HISS gives the CuO2Br (11-20) surface (R-3m) (9.4 Å slab) a total magnetic moment per atom of 0.25 μB per atom.
DFT (PBEsol) predicts that Pd-site Zn (11-fold site) in Ca2Pd6Ga (C2/m) (site fraction 1/24) has a ΔE_sub of -0.24 eV.
DFT (r2SCAN) predicts that the ordered Ga0.4Al0.6As0.6Sb0.4 (100) surface (I-4m2) (6.2 Å slab) has an E_vac − E_VBM of 5.01 eV.
MS0 predicts that Sb-site Ag in tetradymite-type Sb2SeTe2 (R-3m) (site fraction 1/14) (remark: doubtful: it includes the strain energy of another functional's geometry) has a ΔE_sub of 0.87 eV.
hybrid DFT (HSE06) gives Ba5SnS6 (C2/m) a calculated width of the largest electronic gap close to EF of 2.587 eV and a calculated electronic gap between occupied and empty levels of 2.587 eV.
DFT (r2SCAN) gives ordered Rb0.75K0.25Na0.5Li0.5Te (Fmm2) a mixing energy relative to K2NaLiTe2 and Rb2NaLiTe2 in the P-4m2 structure of 1.916 meV/atom.
DFT (r2SCAN) predicts that Ti substituting for V (next to 3 F and 3 O) in V4O3F5 (Imm2) (1 in 12) has a ΔE_sub of -1.42 eV.
DFT (PBEsol) predicts that the MnN (101) surface (I4/m) (8.3 Å slab) has a surface energy γ of 1.49 J/m².
mBEEF gives Sr-site Ta (site 1 of 2) in Sr3Fe2CoO9 (P-3m1) (site fraction 1/9) (remark: doubtful: it includes the strain energy of another functional's geometry) a ΔE_sub of 0.97 eV.
DFT (PBEsol) gives a neutral Ti vacancy (site 1 of 4) in ordered TiPtGe0.25Si0.75 (R3m) (supercell size: 36 atoms) (remark: doubtful) a total magnetization of the cell of 0.134 μB and a maximum atom-resolved spin moment of 0.011 μB.
DFT (r2SCAN) predicts that Sb-site Te (site 2 of 2) in Zn3Sb2 (P-1) (site fraction 1/12) has an electronic DOS in a window of about ±0.4 eV centered on the Fermi energy of 0.153 states/eV per atom.
N12 gives the CeRuSn (010) surface (C2/m) (9.5 Å slab) (remark: doubtful: it includes the strain energy of another functional's geometry) a surface energy γ of 1.28 J/m².
r2SCAN+rVV10 predicts that CsRbFeH4 (I-4m2) has a total magnetic moment per atom of 0.29 μB per atom.
hybrid DFT (HSE06) predicts that Mg-site Au in SrMg2InGe (I4mm) (site fraction 1/10) has an electronic DOS in a window of about ±0.4 eV centered on the Fermi energy of 0.214 states/eV per atom.
GAM gives LaYCd6 (P4/mmm) a calculated bandgap of 0.00 eV.
r2SCAN+D3(BJ) predicts that an isolated sheet of TiS2I2 (C2/m) (1L) has an E_vac − E_VBM of 6.07 eV.
DFT (r2SCAN) gives Zr3SiGe2 (C2/c) an average nearest-neighbor distance around Si (CN = 9) of 2.754 angstrom and an average nearest-neighbor distance around Ge (CN = 9) of 2.772 angstrom.
DFT (r2SCAN) gives a neutral Ga vacancy (site 4 of 6) in Ga6N3P2As (Pm) (supercell size: 24 atoms) an electronic DOS in a window of about ±0.4 eV centered on the Fermi energy of 0.145 states/eV per atom.
HISS predicts that ordered CdS0.6Te0.4 (Imm2) has an electron effective mass of 0.15 m0.
DFT (PBEsol) gives O-site Cl (next to 1 Be) in K2BeO2 (P21/c) (site fraction 1/16) a ΔE_sub of 2.79 eV.
LAK predicts that CaCr2O6 (C2/m) has a maximum atom-resolved spin moment of 1.139 μB.
DD-r2SCANH predicts that TlAgMnSnBr6 (R3) has a maximum atom-resolved spin moment of 4.555 μB.
As measured, La3Co (Pnma) has a band gap of 0 eV (a metal, no gap). hybrid DFT (HSE06) predicts that La3Co (Pnma) has a calculated bandgap of 0.00 eV.
DFT (r2SCAN) gives Ti3Co4Al (Fmmm) a lattice parameter along the a axis of 5.898 angstrom, a b of 5.909 angstrom, a c lattice constant of 11.81 angstrom, a ρ_calc of 6.558 g/cm^3, a mean distance to the closest neighbouring atom of 2.522 angstrom and an average nearest-neighbor distance around Co (CN = 8) of 2.557 angstrom.